First-principles data

AM05 run on FeSb2 in I4/mcm finished: volume per atom = 18.9 Å³/atom [experiment: FeSb2 (Pnnm): volume = 20.32 Å³/atom (diffraction)]
MACE-MPA-0 (machine-learned potential) run on ScInAl2N4 in P2/m finished: volume per atom = 10.4 Å³/atom
MS0 run on thorium oxyfluoride in Pmmn finished: volume per atom = 12.6 Å³/atom
DFT (PBEsol) run on Ga2AlP2As in Cm, +0.8% uniaxial deformation along [100] finished: volume per atom = 21.1 Å³/atom
HSE12s run on Co2MnAl in P4/mmm (remark: doubtful) finished: volume per atom = 14.4 Å³/atom
DFT (r2SCAN) run on B2NP in P-4m2, (001)-plane biaxial strain: +1% finished: volume per atom = 8.8 Å³/atom
PET-OMAD-S (machine-learned potential) run on SrCdSn2O6 in R3 finished: volume per atom = 13.8 Å³/atom
PET-MAD-S 1.6 (machine-learned potential) run on Al2Sc3N5 in C2/m finished: volume per atom = 10.1 Å³/atom